First-principles data

We ran DFT-r2SCAN on VS3 (Ama2) and found that its cell volume per atom is 25.8 Å³/atom. When orthorhombic Cu2CdGeS4 is calculated with r2SCAN+rVV10, the heat of formation is -0.52 eV per atom. We ran DFT-r2SCAN on OsPTe (P2_1/c) and found that its cell volume per atom is 18.8 Å³/atom. When IrTe6I3 (R-3c) is calculated with r2SCAN+D4, averaged at 300 K, the average effective mass of holes is 0.48 mₑ. When MgHgSn (P4mm) is calculated with DFT-r2SCAN, the ρ_calc is 8.27 g/cm^3, the energy above the lowest-energy combination of other phases is 100 meV atom⁻¹, the cohesion energy is 1.86 eV per atom and the electronic density of states at the Fermi level N(E_F) is 0.37 per eV per atom. We ran DFT-r2SCAN on Na2Ca5I12 (C2/m) and found that its heat of formation is -1.77 eV per atom. When Zr3Be2C4 (R-3m) is calculated with r2SCAN+rVV10, from the optical spectrum, the conduction-electron plasma energy is 3.37 eV. We ran DFT-r2SCAN on AgPd2Te3Se3 (R3) (wavelength: 633, thickness: 10) and found that its average 400–700 nm optical absorption per particle volume for a small spherical nanoparticle in water is 10.9 μm² per μm³, its average 700–1350 nm optical absorption per particle volume for a small spherical nanoparticle in water is 2.6 μm² per μm³ and its ⟨ε_2^inter⟩ (λ = 800–2500 nm) is 64.5. We ran r2SCAN+rVV10 on Sr2AgO3 (Immm) and found that its ρ_calc is 5.94 g/cm^3, its energy above the lowest-energy combination of other phases is -10 meV atom⁻¹, its cohesion energy is 4.77 eV per atom and its electronic density of states at the Fermi level N(E_F) is 0.10 per eV per atom. When PbDy2Si2S8 (C2/c) is calculated with DFT-r2SCAN (remark: 4f moments left out), the net spin moment is 0.00 Bohr magnetons per atom. When CaMgIn2 (Fm-3m) is calculated with DFT-PBEsol, the ρ_calc is 4.98 g/cm^3 and the electronic density of states at the Fermi level N(E_F) is 0.28 per eV per atom. We ran DFT-r2SCAN on Na2Sr2Pd (I4/mmm) and found that its minimum principal-axis plasma energy ħω_p,min is 3.54 eV, its flat-surface absorptance averaged over the solar spectrum is 28 %, its plasmonic figure of merit −ε′/ε″ at 633 nm is 1.93, its reflectance at 633 nm is 76 %, its luminous transmittance in daylight (10 nm film) is 65 % and its polarization contrast in reflectance at 633 nm is 8 points. When PbSeO3 (P2_1/m) is calculated with HSE06, of the electrons alone, at long wavelengths, the birefringence magnitude is 0.132 and the refractive index is 1.997. In experiments on PbSeO3 (P21/m), the refractive index is 2.12 (mineral optics). When ScOBr (Pmmn) is calculated with r2SCAN+D4, the ρ_calc is 3.83 g/cm^3 and the energy above the lowest-energy combination of other phases is -32 meV atom⁻¹. We ran r2SCAN+rVV10 on Sn2SeBr2 (P2_1/m) and found that its ε_s is 39.1. When Ba2WO5 (Pnma) is calculated with DFT-r2SCAN, the ρ_calc is 7.28 g/cm^3, the energy above the lowest-energy combination of other phases is -23 meV atom⁻¹ and the cohesion energy is 6.23 eV per atom. When SnAsTe (R-3m) is calculated with rVV10, the heat of formation is -0.11 eV per atom. We ran rev-vdW-DF2 on CrB-type ThRu and found that its cell volume per atom is 22.2 Å³/atom. When Cs3Nb2Br9 (P6_3/mmc) is calculated with r2SCAN+rVV10, the ρ_calc is 4.67 g/cm^3, the energy above the lowest-energy combination of other phases is -21 meV atom⁻¹ and the cohesion energy is 3.65 eV per atom. When Li2ThCl6 (P-31m) is calculated with time-dependent LDA, the main EELS peak energy (TDDFT) is 23.0 eV. When Rh2Sb (Fm-3m) is calculated with phonons alone in r2SCAN, at 300 K, the electron mean free path λ at room temperature (r2SCAN) is 22.3 nm. When RbTaO2(OH)2 (Ama2) is calculated with GW (G0W0 from r2SCAN), the calculated energy band gap is 5.16 eV. When Li2MgZnN2 (R3m) is calculated with r2SCAN+rVV10, the heat of formation is -0.62 eV per atom. We ran DFT-r2SCAN on LiZrS2 (R-3m) and found that its cell volume per atom is 17.7 Å³/atom.